Calculated properties

Compound & Symmetry & measured & Functional & K0 [GPa] \\
\hline
Ba₄MgCd₃ & Im-3m, #229 & - & r2SCAN meta-GGA & 20 \\
Co₃NiCu₂ & P-6m2, #187 & - & PET-OMat-S (machine-learned potential) & 174 \\
Ta₃Nb₃W₄Mo₂ & I4/mmm, #139 & - & MACE-MPA-0 (machine-learned potential) & 277 \\
CoPtCu & P4mm, #99 & - & SevenNet-0 (machine-learned potential) & 178 \\
Ba₂Zn₃HgAl₂Ge₂ & C2, #5 & - & PET-OMat-S (machine-learned potential) & 47 \\
hexagonal La2O3 & P-3m1 & bulk modulus = 113 GPa (powder, high-pressure equation of state) & HISS & 129 \\
Ag₂Te₂Se & C2/m, #12 & - & MACE-MPA-0 (machine-learned potential) & 49 \\
ScAuGa & Pnma & - & PET-MAD-S 1.6 (machine-learned potential) & 99 \\
Cs4IrS2O2 & P-1 & - & SevenNet-0 (machine-learned potential) & 19 \\
FeRhCu2 & I-4m2 & - & DFT (PBEsol) & 196 \\
Mg₄NbRh₅ & P4/mmm, #123 & - & PET-OMAD-S (machine-learned potential) & 126 \\
Ru₆Al₅P & Immm, #71 & - & DFT (PBEsol) & 230 \\
CsCuTiSe3 & P21/m & - & PET-OMAD-S (machine-learned potential) & 34 \\
ZnHg₅Te₆ & P31m, #157 & - & Stillinger-Weber (force field) & 44 \\
chalcopyrite ZnSiP2 & I-42d & bulk modulus = 97.5 GPa (powder) & DFT (PBEsol) & 93 \\
RhAsTe & Pca21 & - & DFT (PBEsol) & 135 \\